ZrSi<sub>2</sub>O<sub>6</sub> (C222) by PET-OMat-S (machine-learned potential) => average volume per atom 17.4 Å3/atom
Mg<sub>2</sub>Bi<sub>2</sub>O<sub>7</sub> (C2/m) by SevenNet-0 (machine-learned potential) => E<sub>form</sub> -1.40 eV atom⁻¹
CoPt<sub>2</sub>Ni (I-4m2) by WC (remark: doubtful: it includes the strain energy of another functional's geometry) => E<sub>form</sub> -0.04 eV atom⁻¹
W<sub>2</sub>MoGeSi<sub>5</sub> (Cm), +3% uniaxial strain along [001] by PBE => electronic DOS in a window of about ±0.2 eV centered on the Fermi energy 0.129 states/eV per atom, strain energy E<sub>s</sub> 12.66 meV per atom, σ<sub>uniaxial</sub> (tensile > 0) 9.685 GPa
SiGe (P-3m1), +2.4% biaxial strain in the (11-20) plane, other dimensions held by BLYP => lowest zone-center optical phonon frequency (negative if imaginary) 89.80 1/cm
AlSb (F-43m), at 1.5 GPa by PBEsol (remark: without LO-TO splitting) => top zone-centre optical mode 321 1/cm [experimental value: AlSb (F-43m) at ambient pressure: highest zone-centre phonon = 319 cm⁻¹ (infrared reststrahlen reflectivity)]
SnGeSi5C5 (Cm) by r2SCAN => average volume per atom 16.8 Å3/atom
ordered Hf<sub>0.25</sub>Zr<sub>0.5</sub>Ti<sub>0.25</sub>Si (Pmm2), at 12 GPa by LDA => average volume per atom 15.0 Å3/atom